Calculated properties

* tetragonal Ge4PbSi3 (space group P-4m2): PBEsol density 5.130 g/cm3, mean nearest-neighbour (NN) spacing 2.455 Å, unit-cell parameter a 4.036 Å, c lattice constant 11.56 Å, mean bond length between the Pb site and its 4 nearest neighbours 2.651 Å
* monoclinic AlAsGa5P5 (space group Cm), biaxially strained by -0.5% in the (001) plane: LDA (remark: doubtful) electron band mass 0.25 m0
* rhombohedral MoO6V3 (space group R3), uniaxially strained by +2.4% along [0001]: PBE (remark: doubtful) strain averaged over the two transverse directions -1.042 %
* chalcopyrite copper gallium telluride, uniaxially strained by +1.5% along [001]: PET-MAD-S 1.6 (machine-learned potential) volume 28 Å³/atom
* hexagonal diplatinum silicide (space group P63/mmc): PBEsol density 15.90 g/cm3, mean nearest-neighbour (NN) spacing 2.495 Å, unit-cell parameter a 4.058 Å, c lattice constant 6.124 Å, average distance from the Pt site to its first coordination shell 2.786 Å; vs measured: Pt2Si (I4/mmm): density 16.268 g/cm³ (X-ray)
* Ti2CdPb (space group Pmmm): PET-OMAD-S (machine-learned potential) heat of formation 0.0 eV atom⁻¹
* hexagonal AlGeNZr (space group P-6m2), 1.5 GPa: PBE density of states within about 0.2 eV of the Fermi energy 0.303 states/eV per atom
* DyFe4Cd2 (space group I4/mcm): PBE unit-cell parameter a 7.447 Å, c lattice constant 8.893 Å
* monoclinic Bi2Sb2Se3Te3 (space group Cm): PBE+D3(BJ) (remark: doubtful: the gap is so narrow that the bands may be crossed or inverted) calculated E_g (direct) 0.142 eV
* cubic AgBr6CrK2 (space group Fm-3m): PET-OMat-S (machine-learned potential) (remark: without LO-TO splitting) ω_max(Γ) 233 cm⁻¹
* monoclinic Hg8SSe3Te4 (space group C2/m): PBEsol calculated E_g 0.0 eV
* monoclinic ordered Ga0.2Al0.8As (space group Cm), uniaxially strained by -3% along [001]: r2SCAN harmonic mean of the directional hole effective masses 0.255 m0, total energy per atom referenced to zero strain 9.201 meV per atom, axial stress under uniaxial loading (tensile positive) -4.257 GPa
* CsCl-type InRh: SCAN density of states within about 0.2 eV of the Fermi energy 0.526 states/eV per atom, mean magnitude of the group velocity on the Fermi surface 3.939 10⁵ m/s
* rhombohedral AlBSb2 (space group R3m), 3 GPa: r2SCAN volume 23 Å³/atom
* Pb6SSe5 (space group C2/m), at 2 GPa: PBE unit-cell parameter a 7.477 Å, length of lattice vector b 12.95 Å, c lattice constant 7.479 Å, density 8.123 g/cm3, mean nearest-neighbour (NN) spacing 3.021 Å, minimum first-shell distance around S 2.999 Å
* Ge3Si3N8 (space group P-6): PBE (remark: without LO-TO splitting) ω_max(Γ) 959 cm⁻¹
* elpasolite cesium silver indium chloride, +2% strain along [111], no Poisson relaxation: PBEsol (remark: doubtful) direction-averaged optical dielectric constant 3.934, long-wavelength refractive index n_∞ averaged over polarisation directions 1.984
* HfNbTiN3 (space group P3m1): PBE density of states within about 0.2 eV of the Fermi energy 0.377 states/eV per atom
* trigonal NbS3TeZr (space group P3m1): PBE+D3(BJ) density 5.335 g/cm3, mean nearest-neighbour (NN) spacing 2.570 Å, unit-cell parameter a 3.429 Å, c lattice constant 12.47 Å, mean bond length between the Nb site and its 6 nearest neighbours 2.495 Å
* trigonal Mo2ReS8Ti (space group P3m1), in the ZrMo2ReS8 lattice: LDA net magnetic moment μ 0.0 μ_B/atom
* monoclinic CrO2Pt (space group C2/m), biaxially strained by +1% in the (010) plane: PBEsol (remark: doubtful: the result may have an error that comes from the set-up or the analysis) highest spin magnetic moment among all atomic sites 2.167 μB
* tetragonal ordered Cd0.5Zn0.5Se (space group P-4m2): GW (G₀W₀@PBE) calculated E_g 1.4 eV; vs measured: Cd0.5Zn0.5Se (alloy, F-43m): band gap 2.1 eV (experimental value quoted from Adachi's 2009 compilation)
* Ti3WIrCu5 (space group Amm2), at 2 GPa: WC density of states within about 0.2 eV of the Fermi energy 0.702 states/eV per atom
* rhombohedral ordered PbS0.6Te0.4 (space group R-3m), biaxially strained by +0.8% in the (0001) plane: PBE (remark: doubtful) electron band mass 0.13 m0
* KCuMoN2 (space group P-4m2), -1% uniaxial strain along [100]: SevenNet-l3i5 (machine-learned potential) total energy per atom referenced to zero strain 0.216 meV per atom, axial stress under uniaxial loading (tensile positive) -0.405 GPa
* Na4BaN2 (space group I41/amd), at 6 GPa: HSE06 calculated E_g (direct) 0.252 eV
* orthorhombic MoO6Re (space group Cmmm), biaxially strained by -1.5% in the (100) plane: PBE volume 15 Å³/atom
* trigonal AlCo8Mo2Ti (space group P3m1): SevenNet-l3i5 (machine-learned potential) C44 43.58 GPa
* trigonal F2NNa4P (space group P3m1), 3 GPa: LDA volume 14 Å³/atom
* rhombohedral CoO2Pt (space group R-3m), biaxially strained by -2.25% in the (0001) plane: PBE volume 10 Å³/atom
* Al4PAs3 (space group Pmm2), +1% biaxial strain in the (001) plane: PBEsol (remark: doubtful) electron band mass 0.32 m0
* rhombohedral O3Rb2Sn2 (space group R-3m), under biaxial strain of +1% in the (0001) plane, other dimensions fixed: SevenNet-0 (machine-learned potential) total energy per atom referenced to zero strain 1.156 meV per atom, direction-averaged in-plane stress σ_ip (positive for tension) 0.738 GPa